{"formula": "YMoO3", "sg": "Pnma, no. 62", "xc": "r²SCAN", "remark": "not the ground state", "maximum local spin moment [μB]": 1.911}
{"formula": "La2AgIn3", "sg": "P3m1, no. 156", "case": "at a pressure of 4.5 GPa", "xc": "MS1", "density of electronic states g(E) within roughly 0.2 eV on either side of the Fermi level [states/eV per atom]": 0.199}
{"formula": "HfPbS3Te", "sg": "P3m1, no. 156", "case": "constrained to the HfSnS3Te lattice", "xc": "r2SCAN+rVV10", "density of electronic states g(E) within roughly 0.2 eV on either side of the Fermi level [states/eV per atom]": 0.469}
{"formula": "BeAg2TiS4", "sg": "I-42m", "case": "-3% uniaxial strain along [100]", "xc": "HSE06", "theoretical VBM–CBM gap [eV]": 1.94}
{"formula": "BeAg2GeTe3Se", "sg": "P1", "case": "-1.5% biaxial strain in the (001) plane", "xc": "PET-OMAD-S (machine-learned potential)", "cell volume per atom [A^3/atom]": 26.2}
{"formula": "AlB3N2As2", "sg": "Cmm2, no. 35", "xc": "PET-MAD-S 1.6 (machine-learned potential)", "cell volume per atom [A^3/atom]": 10.5}
{"formula": "AlBAs2", "sg": "P-4m2, no. 115", "case": "(100) biaxial strain, ε = -2%", "xc": "PBEsol", "min. optical phonon freq. at Γ (imag. as negative) [cm⁻¹]": 63.57, "Tr(κL)/3 at 300 K [W/m·K]": 32.53, "in-plane (⊥ c) lattice thermal conductivity at 300 K [W/m·K]": 40.53, "c-axis phonon thermal conductivity κph at T = 300 K [W/m·K]": 16.54, "average lattice thermal conductivity of the isotopically pure crystal at 300 K [W/m·K]": 33.21}
{"formula": "RuNiCu", "sg": "P3m1, no. 156", "xc": "LDA", "theoretical VBM–CBM gap [eV]": 0.00}
{"formula": "Cd3Hg3Se2Te3S", "sg": "Cm", "xc": "Stillinger-Weber (force field)", "bulk elastic modulus [GPa]": 48}
{"formula": "ZnZr2N", "sg": "R3m, no. 160", "xc": "vdW-DF2", "density of electronic states g(E) within roughly 0.2 eV on either side of the Fermi level [states/eV per atom]": 0.626, "average vF [10⁵ m/s]": 3.038}
{"formula": "Ge2MnSe4", "sg": "R-3m, no. 166", "case": "at a pressure of 2 GPa", "xc": "HSE06", "theoretical VBM–CBM gap [eV]": 0.00}
{"formula": "ScIn2N3", "sg": "Immm, no. 71", "xc": "r²SCAN", "unit cell dimension a [angstrom]": 3.269, "cell parameter along the b axis [angstrom]": 4.651, "lattice parameter c [angstrom]": 9.711, "mass density [g/cm³]": 7.122, "average nearest-neighbor distance [angstrom]": 2.285}
{"formula": "Sr2CaO3", "sg": "P-3m1, no. 164", "case": "(0001) biaxial strain, ε = -0.5%", "xc": "rSCAN", "E_strained − E_unstrained [meV atom⁻¹]": 0.570, "direction-averaged in-plane stress σip (positive for tension) [GPa]": -1.024}
{"formula": "Ca2H3Cl", "sg": "P-3m1, no. 164", "xc": "r²SCAN", "unit cell dimension a [angstrom]": 3.840, "lattice parameter c [angstrom]": 6.563, "mass density [g/cm³]": 2.350, "average nearest-neighbor distance [angstrom]": 2.393, "average nearest-neighbor distance around Cl (CN = 14) [angstrom]": 3.106}
{"formula": "SnCd2SSe2", "sg": "P3m1, no. 156", "xc": "LAK", "remark": "doubtful: it includes the strain energy of another functional's geometry", "formation energy from the elements [eV atom⁻¹]": -0.55}
{"formula": "Bi4AsPSe3S", "sg": "Cm, no. 8", "xc": "r²SCAN", "formation energy from the elements [eV atom⁻¹]": -0.26}
{"formula": "Cs3AuI2", "sg": "I4/mmm, no. 139", "xc": "r²SCAN", "remark": "without LO-TO splitting", "highest-frequency Γ mode without LO–TO splitting [cm⁻¹]": 71}
{"formula": "B3PAsSb", "sg": "Imm2, no. 44", "case": "at a pressure of 6 GPa", "xc": "OFR2", "theoretical direct band gap [eV]": 0.538}
{"formula": "BaAgAl", "sg": "P4/nmm, no. 129", "xc": "PET-OMat-S (machine-learned potential)", "formation energy from the elements [eV atom⁻¹]": -0.20}
{"formula": "CdI2-type HfS2", "case": "at a pressure of 4 GPa", "xc": "PBEsol", "theoretical VBM–CBM gap [eV]": 0.52, "experiment": "HfS2 (P-3m1): band gap = 1.96 eV (n-type)"}
{"formula": "HfSn2GeO8", "sg": "P2/m, no. 10", "xc": "HSE06", "cell volume per atom [A^3/atom]": 11.4}
{"formula": "Hf3SSe3Te2", "sg": "P3m1, no. 156", "xc": "r2SCAN+rVV10", "remark": "without LO-TO splitting", "highest-frequency Γ mode without LO–TO splitting [cm⁻¹]": 291}
{"formula": "Hf2V3Co", "sg": "R-3m, no. 166", "case": "uniaxial strain ε = +1% along [11-20]", "xc": "PBEsol", "density of electronic states g(E) within roughly 0.2 eV on either side of the Fermi level [states/eV per atom]": 0.815, "E_strained − E_unstrained [meV atom⁻¹]": 0.699, "tension-positive uniaxial stress [GPa]": 1.547}
{"formula": "2H-TaS2", "sg": "P6_3/mmc, no. 194", "case": "(0001) biaxial strain, ε = -1.5%", "xc": "rVV10", "cell volume per atom [A^3/atom]": 19.3, "experiment": "unstrained TaS2 (P63/mmc): volume = 19.18 Å³/atom (diffraction)"}